Zr6Fe16Si7 (Fm-3m): calculated and measured properties

Lattice constant a: experiment: 11.53 Å (polycrystal, X-ray powder diffraction) | calculated: PBE 11.44 Å